| compound | symmetry | method | remark | result | lab value |
|---|---|---|---|---|---|
| LaUN2 | R-3m | DFT (r2SCAN) | - | max. atomic moment 1.25 Bohr magnetons; saturation magnetisation μ_0M_s 0.00 T; magnitude of the spin polarization at the Fermi level 0.0 %; energetic preference for ferromagnetism over the lowest-lying alternative ordering -19 meV per magnetic atom | - |
| LuFeNi2B2 | Cmmm | DFT (r2SCAN) | - | max. atomic moment 0.81 Bohr magnetons; saturation magnetisation μ_0M_s 0.00 T; magnitude of the spin polarization at the Fermi level 0.0 %; energetic preference for ferromagnetism over the lowest-lying alternative ordering -16 meV per magnetic atom | - |
| MnAgZn | Pnma | DFT (r2SCAN) | - | max. atomic moment 4.11 Bohr magnetons; saturation magnetisation μ_0M_s 1.05 T; magnitude of the spin polarization at the Fermi level 15 %; energetic preference for ferromagnetism over the lowest-lying alternative ordering 33 meV per magnetic atom | - |
| V2Co3RhGa2 | P42/mcm | DFT (PBE) | - | max. atomic moment 1.05 Bohr magnetons; saturation magnetisation μ_0M_s 0.47 T; magnitude of the spin polarization at the Fermi level 97 %; energetic preference for ferromagnetism over the lowest-lying alternative ordering 53 meV per magnetic atom | - |
| LiNiFe4O8 | R3m | r²SCAN+U | - | max. atomic moment 3.93 Bohr magnetons; saturation magnetisation μ_0M_s 0.57 T; energetic preference for ferromagnetism over the lowest-lying alternative ordering -221 meV per magnetic atom | - |
| Lu4Bi3 | I-43d | r²SCAN+rVV10 | - | max. atomic moment 0.33 Bohr magnetons; saturation magnetisation μ_0M_s 0.17 T; magnitude of the spin polarization at the Fermi level 1 %; energetic preference for ferromagnetism over the lowest-lying alternative ordering 23 meV per magnetic atom | - |
| NiMnO2(OH) | Cmc21 | r²SCAN+U | - | max. atomic moment 3.30 Bohr magnetons; saturation magnetisation μ_0M_s 0.00 T; energetic preference for ferromagnetism over the lowest-lying alternative ordering -44 meV per magnetic atom | - |
| EuIr2B2 | Fddd | DFT (PBE) | - | max. atomic moment 6.64 Bohr magnetons; saturation magnetisation μ_0M_s 1.05 T; magnitude of the spin polarization at the Fermi level 66 %; energetic preference for ferromagnetism over the lowest-lying alternative ordering 7 meV per magnetic atom | - |
| KCoVO4 | I-4 | r²SCAN+U | - | max. atomic moment 2.48 Bohr magnetons; saturation magnetisation μ_0M_s 0.00 T; energetic preference for ferromagnetism over the lowest-lying alternative ordering -4 meV per magnetic atom | - |
| Li2Ag2IrO4 | P42/m | DFT (r2SCAN) | - | max. atomic moment 1.08 Bohr magnetons; saturation magnetisation μ_0M_s 0.00 T; energetic preference for ferromagnetism over the lowest-lying alternative ordering -47 meV per magnetic atom | - |
| Ni2SeBr2 | P63/mmc | r²SCAN+rVV10 | - | max. atomic moment 1.33 Bohr magnetons; saturation magnetisation μ_0M_s 0.00 T; energetic preference for ferromagnetism over the lowest-lying alternative ordering -213 meV per magnetic atom | - |
| NaCdIr2O6 | C2/m | DFT (r2SCAN) | - | max. atomic moment 0.65 Bohr magnetons; saturation magnetisation μ_0M_s 0.24 T; magnitude of the spin polarization at the Fermi level 96 %; energetic preference for ferromagnetism over the lowest-lying alternative ordering 0.0 meV per magnetic atom | - |
| inverse spinel MgFe2O4 | Imma | r²SCAN+rVV10 | - | max. atomic moment 3.79 Bohr magnetons; saturation magnetisation μ_0M_s 0.00 T; energetic preference for ferromagnetism over the lowest-lying alternative ordering -324 meV per magnetic atom | MgFe2O4 (Fd-3m): saturation magnetisation 0.14 T (298 K); MgFe2O4 (spinel, Fd-3m): ordered moment 3.89 μB (for Fe, Fe3+ on tetrahedral A site, 14 mol% Mg on A sites, neutron diffraction) |
| CoPt3O6 | Cmmm | r²SCAN+U | - | max. atomic moment 2.66 Bohr magnetons; saturation magnetisation μ_0M_s 0.00 T; energetic preference for ferromagnetism over the lowest-lying alternative ordering -3.6 meV per magnetic atom | - |
| LuCo4In | F-43m | DFT (r2SCAN) | - | max. atomic moment 1.83 Bohr magnetons; saturation magnetisation μ_0M_s 0.87 T; magnitude of the spin polarization at the Fermi level 57 %; energetic preference for ferromagnetism over the lowest-lying alternative ordering 43 meV per magnetic atom | saturation moment per atom 0.5717 μB (single crystal, 5 K, SQUID magnetometry) |
| K3N | P4/mmm | DFT (r2SCAN) | - | max. atomic moment 0.99 Bohr magnetons; saturation magnetisation μ_0M_s 0.00 T; magnitude of the spin polarization at the Fermi level 0.0 %; energetic preference for ferromagnetism over the lowest-lying alternative ordering -63 meV per magnetic atom | - |
| antiperovskite Ca3GeN | - | DFT (r2SCAN) | - | max. atomic moment 0.30 Bohr magnetons; saturation magnetisation μ_0M_s 0.06 T; magnitude of the spin polarization at the Fermi level 44 %; energetic preference for ferromagnetism over the lowest-lying alternative ordering 2 meV per magnetic atom | - |
| CrZn2 | P6/mmm | DFT (PBE) | - | max. atomic moment 3.06 Bohr magnetons; saturation magnetisation μ_0M_s 0.00 T; magnitude of the spin polarization at the Fermi level 0.0 %; energetic preference for ferromagnetism over the lowest-lying alternative ordering -255 meV per magnetic atom | - |
| TmMn4Ge2 | Cmmm | DFT (r2SCAN) | 4f moments left out | max. atomic moment 3.72 Bohr magnetons; saturation magnetisation μ_0M_s 0.00 T; magnitude of the spin polarization at the Fermi level 0.0 % | - |
| Rb2AgMoF6 | Fm-3m | r²SCAN+U | the magnetic order is undecided | max. atomic moment 1.74 Bohr magnetons; saturation magnetisation μ_0M_s 0.20 T; energetic preference for ferromagnetism over the lowest-lying alternative ordering 0.0 meV per magnetic atom | - |
| CuNiGa4S8 | C2 | DFT (r2SCAN) | - | max. atomic moment 1.37 Bohr magnetons; saturation magnetisation μ_0M_s 0.00 T; energetic preference for ferromagnetism over the lowest-lying alternative ordering -86 meV per magnetic atom | - |
| Na2MnSnS4 | P2/m | DFT (r2SCAN) | - | max. atomic moment 4.38 Bohr magnetons; saturation magnetisation μ_0M_s 0.00 T; magnitude of the spin polarization at the Fermi level 0.0 %; energetic preference for ferromagnetism over the lowest-lying alternative ordering -6 meV per magnetic atom | - |
| MnPt15Al4 | Cmmm | DFT (r2SCAN) | the magnetic order is undecided | max. atomic moment 4.13 Bohr magnetons; saturation magnetisation μ_0M_s 0.00 T; magnitude of the spin polarization at the Fermi level 0.0 %; energetic preference for ferromagnetism over the lowest-lying alternative ordering -2 meV per magnetic atom | - |
| V2O3F | Pc | PBE+U | - | max. atomic moment 1.47 Bohr magnetons; saturation magnetisation μ_0M_s 0.55 T; energetic preference for ferromagnetism over the lowest-lying alternative ordering 6 meV per magnetic atom | - |